According to DFT (PBE), half-Heusler NiMnSb (F-43m) (at 10 GPa) has a density of states within about 0.2 eV of the Fermi level of 0.259 states/eV per atom, a mean Fermi velocity of 7.724 10⁵ m/s, a spin polarisation near the Fermi level of 69.74 % and a largest spin moment on one atom of 3.462 μB. Experiment gives NiMnSb (half-Heusler, F-43m) at ambient pressure an ordered moment of 3.85 μB (for Mn, spin moment only, XMCD sum rules).
At the rev-vdW-DF2 level, trigonal Sn₂Si₄C₃Ge₃ (P3m1) (+3.6% equibiaxial strain in (0001)) shows a lattice constant a of 3.509 Å, a lattice constant c of 20.91 Å, a density of 4.497 g/cm³, a mean distance to the nearest neighbour of 2.191 Å, a longest distance from Ge to its first shell of neighbours of 2.461 Å and a strain normal to the (0001) plane of -1.050 %.
At the MACE-MPA-0 (machine-learned potential) level, rhombohedral BiRuO₃ (R3c) (+2% (11-20) biaxial strain, out-of-plane dimension fixed) shows an energy relative to the unstrained cell of 7.641 meV/atom and a mean in-plane stress, positive in tension of 4.586 GPa.
At the MACE-MPA-0+D3(BJ) (machine-learned potential) level, InGa3Te4 (P3m1) (+2% uniaxial strain along [1-100], other dimensions held) shows an energy relative to the unstrained cell of 2.393 meV/atom and a uniaxial stress, positive in tension of 1.228 GPa.
According to PET-OMat-S (machine-learned potential), tetragonal barium disilicide (I4/mmm) has an energy relative to the Pnma structure of 293.6 meV/atom.
At the PBE+U level, monoclinic Ag₄Mn₃NiO₈ (C2/m) shows a formation energy of -1.21 eV per atom.
According to DFT (PBEsol), AuSbO2 (R-3m) has a volume of 17.0 Å³ per atom.
At the DFT (PBEsol) level, cubic Ni₃In (Pm-3m) shows a volume of 12.5 Å³ per atom.
According to DFT (PBEsol), monoclinic CdSnSi₂O₇ (C2) (+1.5% equibiaxial strain in (001)) has a calculated band gap of 2.28 eV.
At the PET-OMat-S (machine-learned potential) level, orthorhombic NaLiGa₂Se₄ (C222₁) shows a bulk modulus of 27 GPa.
According to SevenNet-l3i5 (machine-learned potential), alpha-cristobalite-like carbon dioxide has a volume of 7.9 Å³ per atom. Experiment gives CO2 (Pa-3) a volume of 14.82 Å³/atom (150 K, diffraction).
At the LAK level, orthorhombic KCuZrS₃ (Cmcm) shows a calculated smallest direct gap of 0.933 eV. Measurements on it find a band gap of 1.4 eV (powder, diffuse reflectance).
According to CHGNet 0.3.0 (machine-learned potential), a sheet of ZrPtSe3Te (-2% biaxial strain in its plane) has an energy relative to the unstrained cell of 2.186 meV/atom and a mean in-plane stress, positive in tension of -0.504 N/m.
At the HSEsol level, Bi5SbSe2Te7 (P3m1) shows a calculated band gap of 0.33 eV.
According to DFT (PBEsol), orthorhombic MgHf₂O₅ (Cmcm) (+1% equibiaxial strain in (010)) has a volume of 13.2 Å³ per atom.
According to DFT (PBE), rhombohedral SiGe (R-3m) (-1.5% equibiaxial strain in (11-20)) has a volume of 21.6 Å³ per atom.